First-principles data

Crystal  Symmetry  Theory  Result  experimental value
Ta2O5  Pbam  LDA  calculated smallest direct gap 2.881 eV  Ta2O5 (Amm2): band gap 4.0 eV (powder, diffuse reflectance)
Hg4Te3Se  P-43m  PET-OMAD-S (machine-learned potential)  volume 33.2 Å³ per atom  -
Li2AsBiO6  R3  PET-OMAD-S+D3(BJ) (machine-learned potential)  incompressibility 82 GPa  -
Al2AsSb  R3m  PBEsol+D3(BJ)  stiffness matrix element C13 35.22 GPa; stiffness matrix element C33 124.9 GPa; stiffness matrix element C44 28.80 GPa  -